Calculated properties

hexagonal PdReN2 (space group #187) by DFT (r2SCAN) → volume 11.1 Å³/atom
trigonal Pt7IrO15F (space group #144) by B3LYP → energy of formation -0.54 eV/atom
tetragonal Sr2CoGeO6(113) surface (space group #123) by DFT (r2SCAN) → surface energy 1.06 J/m2
RbLiO2 (space group Pnma) by DFT (r2SCAN) → depth of the self-trapped hole's level 2.42 eV, hole self-trapping energy 1.10 eV
chalcopyrite ZnSiN2(102) surface by r²SCAN+rVV10 → surface energy 2.66 J/m2
triclinic NiHf11O24 (space group #2), spin-unpolarized by DFT (r2SCAN) → energy of formation -3.51 eV/atom
triclinic Cr9Si2O15(CH3)2(BO3) (space group #2) by r²SCAN+U+rVV10 → largest atomic moment 2.38 μB, magnetisation 0.00 T, lead of parallel spins over the best other order -89 meV per magnetic atom
Sr6Cu7Mn4O10S6 (space group Cmm2) by DFT (r2SCAN) → energy of formation -1.82 eV/atom
NiB (space group Cmcm) by revTPSS → energy of formation -0.30 eV/atom; vs experiment: formation enthalpy -46 kJ/mol (quoted from thermochemical reference data)
rhombohedral InAlO3 (space group #148), H_i center by derived from HSE06, and from a hydrogen-like model (on r²SCAN's band mass), and from the study of a defect (r²SCAN, against HSE06's band edges) → formation energy of H⁺ at hydrogen's donor level 2.43 eV
monoclinic Bi5Ir2O12 (space group #12), neutral V_O center, O-rich conditions by DFT (r2SCAN) → defect formation energy 1.47 eV
tetragonal LaIr2Si(001) surface (space group #141) by DFT (r2SCAN) → surface energy 1.43 J/m2
orthorhombic La2Se3 (space group #62) by hybrid DFT (HSE06) → computed least direct gap 1.32 eV, computed band gap with spin-orbit coupling 1.17 eV, density 6.07 g/cm³; vs experiment: La2Se3 (I-43d): band gap 2.3 eV, density 6.32 g/cm³
orthorhombic SrNb2Se4(010) surface (space group #57) by r²SCAN+rVV10 (remark: may be polar) → surface energy 1.12 J/m2
CoRu3As8 (space group P2/m) by DFT (r2SCAN) → net moment 0.00 μB/atom
tetragonal LiLaPd6B (space group #131) by DFT (r2SCAN) → volume 15.7 Å³/atom
Zr2TiNi2 (space group Pnnm), (130) surface, no spin by DFT (r2SCAN) → surface energy 2.03 J/m2
BaLa2O4 (space group Cmcm) by DFT (r2SCAN) → bulk modulus 99 GPa
tetragonal CuGaSi2As4(102) surface (space group #121) by DFT (r2SCAN) → ionization energy 4.94 eV
monoclinic Be13C5N2 (space group #5), H_i center by r²SCAN, against HSE06's band edges → defect's donor level, below the conduction-band bottom 1.48 eV, defect's acceptor level, above the valence-band top 0.77 eV, defect's deepest level, from the nearer band edge 0.77 eV, formation energy of interstitial H⁺ at the valence-band top 1.24 eV
orthorhombic Y2Ta3Ge4 (space group #62) by DFT (r2SCAN) → shear modulus 94 GPa, Young's modulus 231 GPa
tetragonal LiSr2IrO6 (space group #87) by hybrid DFT (HSE06) → computed band gap 0.61 eV
cubic NaNbO3 (space group #227) by DFT (r2SCAN) → net moment 0.00 μB/atom
Fe9Zn (space group R-3m), (0001) surface by DFT (r2SCAN) → work function 4.34 eV